Computed values

formula  space group  case  theory  result  experiment
β-Nb2C  No. 162  (10-10) face, 6.2 Å thin film  rev-vdW-DF2  density of states within about 0.2 eV of the Fermi energy 0.574 states/eV per atom  -
ZnSnBi2  I-42d  (110) surface, 6.9 Å film  LDA  density of states within about 0.2 eV of the Fermi energy 0.192 states/eV per atom  -
VOCl  No. 59  -  HSE06  magnetic moment 0.7 μ_B/atom  -
Fe4Ni5  No. 139  -  HISS  magnetic moment 1.7 μ_B/atom  -
Hf3ZrMn2  P4/mmm  -  LDA  density of states within about 0.4 eV of the Fermi energy 1.363 states/eV per atom  -
D019 Fe3Ge  P63/mmc  -  rMS-RPBEl  density of states within about 0.4 eV of the Fermi energy 0.601 states/eV per atom; spin polarization around the Fermi energy -13.54 %; maximum local spin moment 2.353 μ_B  ordered moment 2 μB (hexagonal kagome, Mn3Sn type, for Fe)
RhNi4Cu4  No. 139  (001) face, 5.3 Å thin film  HSE06  density of states within about 0.2 eV of the Fermi energy 0.159 states/eV per atom; spin polarization around the Fermi energy 13.37 %; maximum local spin moment 0.956 μ_B  -
Ta5Nb3C4  No. 8  Nb-site W (site 1 of 3), 11.1% W-doped  PBEsol  density of states within about 0.4 eV of the Fermi energy 0.340 states/eV per atom  -
La2CoRhO6  No. 148  (11-20) face, 8.4 Å thin film  HSE06  maximum local spin moment 3.099 μ_B  -
Hf2MoPtSi2  No. 31  -  r2SCAN  density of states within about 0.4 eV of the Fermi energy 0.510 states/eV per atom  -
LiSr4Ta3O12  No. 229  -  HSE06  volume 13 Å³ per atom  -
PtNi4CuAl6  P4mm  neutral Ni vacancy (site 1 of 4), 24-atom cell  PBEsol  density of states within about 0.4 eV of the Fermi energy 0.358 states/eV per atom  -